- hexagonal perovskite Ba₃MgSb₂O₉: r²SCAN volume per atom 14.3 Å^3/atom [observed: volume = 14.21 Å³/atom (diffraction)]
- BaSm₂FeS₅ in I4/mcm: r²SCAN (remark: 4f moments left out; the magnetic order is undecided) largest atom-resolved magnetic moment 3.23 μ_B, μ_0M_s 0.23 T, spin polarization ratio at the Fermi energy (absolute value) 100 %, energy of the lowest non-ferromagnetic order relative to the ferromagnetic state -2 meV per magnetic atom
- Ni₆GaSi in P4/mmm: r²SCAN mean E_vac for a set of vacancies 1.58 eV
- Nb7Zn6 in R-3m, (10-14) surface: r²SCAN surface energy σ 2.22 J m⁻²
- BiRu₂O₆ in P-31m: r²SCAN formation energy from the elements -1.17 eV/atom
- dipotassium tellurate in I4/mmm: r²SCAN modulus of rigidity 44 GPa, E-modulus 110 GPa
- Ag2HgSiSeS3 in Cm: a search for surface states (r2SCAN) (remark: may differ on a face or cut of like energy) theoretical band gap narrowing due to unoccupied surface states 0.00 eV, theoretical extension of filled surface states into the gap from the valence band edge 0.01 eV, theoretical part of the energy gap Eg taken up by surface states 0.01 eV
- metanatrolite (Na₂Al₂Si₃O₁₀) in C2: r²SCAN volume per atom 12.5 Å^3/atom [observed: volume = 12.96 Å³/atom (diffraction)]
- SrNi₁₀Bi₆ in Pnma: r²SCAN D_calc 10.03 g/cc, energy above the lowest-energy combination of other phases 198 meV atom⁻¹, E_coh per atom 3.57 eV/atom, electronic density of states at the Fermi level N(EF) 0.65 per eV per atom
- (001) CrNi₁₅Sb₄ surface in P2₁/m, slab: large: r²SCAN energy of hydrogen adsorption with the regularized-restored SCAN (r²SCAN) functional -0.81 eV, E_ads of CO (r2SCAN) -2.229 eV, ΔE(H*) − ΔE(CO*) computed with r2SCAN 1.41 eV
- NaMo₃Te₃ in P6₃/m: r²SCAN bulk modulus B0 35 GPa
- PtVO₄ in I4₁md: r2SCAN+U+rVV10 volume per atom 10.3 Å^3/atom
- Mg₃₁ReC₄₈ in Cm: r²SCAN D_calc 2.92 g/cc, energy above the lowest-energy combination of other phases 156 meV atom⁻¹, E_coh per atom 5.17 eV/atom
- high-pressure caesium pentaborate: HSE theoretical minimum direct energy gap 7.61 eV, D_calc 3.17 g/cc, energy above the lowest-energy combination of other phases 14 meV atom⁻¹
- (110) LaCo₂GeC surface in Cmcm: r²SCAN surface energy σ 1.64 J m⁻²
- (101) PSe surface in P2₁/c: r2SCAN+rVV10 surface energy σ 0.15 J m⁻²